Q: What does vdW-DF-C09 give for alpha-Ti (space group P63/mmc) (-0.8% biaxial strain in the (0001) plane)?
A: The softest optical mode frequency at q = 0 (negative if unstable) is 123.3 cm-1.

Q: What does GGA-PBEsol give for NaBiO3 (space group R3c)?
A: The softest optical mode frequency at q = 0 (negative if unstable) is 146.9 cm-1.

Task: estimate the PET-MAD-S 1.6 (machine-learned potential) result for W2Mo3N5 (space group P-6m2, no. 187).
Answer: softest optical mode frequency at q = 0 (negative if unstable) 44.76 cm-1

Task: estimate the PBE+D3(BJ) result for W3MoS8 (space group P-6m2, no. 187) (-1.2% uniaxial strain along [0001]).
Answer: softest optical mode frequency at q = 0 (negative if unstable) 22.39 cm-1 and average electronic part of the relative permittivity 12.21

Task: estimate the Tersoff (force field) result for wurtzite GaAs (space group P63mc) (-0.8% uniaxial strain along [1-100]).
Answer: softest optical mode frequency at q = 0 (negative if unstable) 94.56 cm-1

Q: What does GGA-PBE give for La2PtAlGe2 (space group Imm2, no. 44)?
A: The softest optical mode frequency at q = 0 (negative if unstable) is 43.42 cm-1.

Q: What does GGA-PBEsol give for a sheet of GeSSe (+1% biaxial strain in its plane)?
A: The softest optical mode frequency at q = 0 (negative if unstable) is 133.5 cm-1.

Q: What does GGA-PBEsol give for Tl2SiF6 (space group Fm-3m)?
A: The softest optical mode frequency at q = 0 (negative if unstable) is 44.55 cm-1, the average electronic part of the relative permittivity is 2.653, the direction-averaged n(0) is 1.629 and the Δn (ne − no) is 0.000.
When it is measured, the refractive index is 1.546 (powder, at 589 nm, grain immersion in white light).

Task: estimate the PET-OMat-S (machine-learned potential) result for Si7Ge3Sn4 (space group Imm2, no. 44).
Answer: softest optical mode frequency at q = 0 (negative if unstable) 37.80 cm-1

Task: estimate the PET-OMAD-S+D3(BJ) (machine-learned potential) result for SrC2 (space group C2/c, no. 15) (on the lattice of CaC2).
Answer: softest optical mode frequency at q = 0 (negative if unstable) 100.1 cm-1

Task: estimate the MACE-MPA-0 (machine-learned potential) result for NbMo2 (space group P-3m1, no. 164).
Answer: softest optical mode frequency at q = 0 (negative if unstable) 187.1 cm-1

Task: estimate the SevenNet-0 (machine-learned potential) result for Mg3SeTe2 (space group Imm2, no. 44).
Answer: softest optical mode frequency at q = 0 (negative if unstable) 51.29 cm-1

Task: estimate the PET-MAD-S 1.6 (machine-learned potential) result for Hf2S (space group P63/mmc, no. 194) (at 4 GPa).
Answer: softest optical mode frequency at q = 0 (negative if unstable) 72.37 cm-1

Task: estimate the GGA-PBEsol result for cubic BaZrO3 (started as Amm2).
Answer: softest optical mode frequency at q = 0 (negative if unstable) 88.59 cm-1, average electronic part of the relative permittivity 4.934, direction-averaged n(0) 2.221 and Δn (ne − no) 0.000
Experimentally, it has an electronic permittivity of 4.

Task: estimate the PET-OMat-S (machine-learned potential) result for Eu2CoAg (space group P4/mmm, no. 123).
Answer: softest optical mode frequency at q = 0 (negative if unstable) 55.09 cm-1

Q: What does r2SCAN meta-GGA give for NaSbO3 (space group Pm-3m)?
A: The softest optical mode frequency at q = 0 (negative if unstable) is 98.65 cm-1.

Q: What does GGA-PBEsol give for LaScO3 (space group P3m1)?
A: The softest optical mode frequency at q = 0 (negative if unstable) is 139.3 cm-1.

Q: What does PET-MAD-S 1.6+D3(BJ) (machine-learned potential) give for In2PAs (space group P-4m2, no. 115)?
A: The softest optical mode frequency at q = 0 (negative if unstable) is 59.43 cm-1.

Q: What does GGA-PBE give for YSc2N3 (space group I4/mmm, no. 139) (remark: doubtful)?
A: The softest optical mode frequency at q = 0 (negative if unstable) is 79.70 cm-1.

Q: What does GGA-PBE give for a sheet of PbZnTe2 (+0.5% biaxial strain in its plane)?
A: The softest optical mode frequency at q = 0 (negative if unstable) is 17.84 cm-1.

Task: estimate the rVV10 result for Sn3BrI5 (space group P3m1).
Answer: softest optical mode frequency at q = 0 (negative if unstable) 15.69 cm-1

Task: estimate the PET-MAD-S 1.6 (machine-learned potential) result for MgGa2GeN4 (space group I-4).
Answer: softest optical mode frequency at q = 0 (negative if unstable) 210.0 cm-1

Task: estimate the PBE+D3(BJ) result for ScCl3 (space group R-3, no. 148).
Answer: softest optical mode frequency at q = 0 (negative if unstable) 80.78 cm-1

Task: estimate the SevenNet-l3i5 (machine-learned potential) result for ZrHf3Si8 (space group Cm, no. 8).
Answer: softest optical mode frequency at q = 0 (negative if unstable) 88.31 cm-1